Q: What does r²SCAN+rVV10 give for RbIr4GaAl2Ge (space group I4mm)?
A: The volume is 17.4 Å³ per atom.

Q: What does HSEsol give for BaRu(SO₄)₂ (space group C2/m)?
A: The volume is 13.6 Å³ per atom.

Task: estimate the r²SCAN+rVV10 result for Pt₄AlTe₄Br₃ (space group P3̄m1).
Answer: volume 30.4 Å³ per atom

Q: What does DFT-HSE06 give for Mg₃Sc₂O₆ (space group C2/m)?
A: The volume is 10.8 Å³ per atom.

Task: estimate the r²SCAN+rVV10 result for Li₂PtSn (space group F4̄3m).
Answer: volume 15.5 Å³ per atom

Q: What does r²SCAN+rVV10 give for MgF₂ (space group P2/m)?
A: The volume is 11.2 Å³ per atom.
As measured, MgF2 (P42/mnm) has a volume of 10.73 Å³/atom (diffraction).

Task: estimate the r²SCAN+D4 result for Hf₃Te₂ (space group I4/mmm).
Answer: volume 25.2 Å³ per atom

Task: estimate the vdW-DF-cx result for SrIF (space group R3̄m).
Answer: volume 29.0 Å³ per atom

Task: estimate the DFT-r2SCAN result for Pd₅Cu₂Ge (space group Pbam).
Answer: volume 14.0 Å³ per atom

Task: estimate the DFT-r2SCAN result for TlBO₂ (space group R3̄).
Answer: volume 17.0 Å³ per atom
In experiments on TlBO2 (P41), the volume is 15.91 Å³/atom (diffraction).

Task: estimate the DFT-r2SCAN result for Lu₂RuAl₃ (space group P6₃/mmc).
Answer: volume 18.2 Å³ per atom

Q: What does r²SCAN+rVV10 give for LiZnAlS₃ (space group Cmc2₁)?
A: The volume is 19.5 Å³ per atom.

Task: estimate the DFT-r2SCAN result for CoGaAl₂O₆ (space group R3).
Answer: volume 8.8 Å³ per atom

Task: estimate the DFT-r2SCAN result for Na2CN2 (space group C2/m).
Answer: volume 12.8 Å³ per atom

Task: estimate the r²SCANh result for CrNbO₄ (space group Pbcn).
Answer: volume 10.5 Å³ per atom

Q: What does r²SCANh give for Zn6Ti13O32 (space group R3)?
A: The volume is 11.5 Å³ per atom.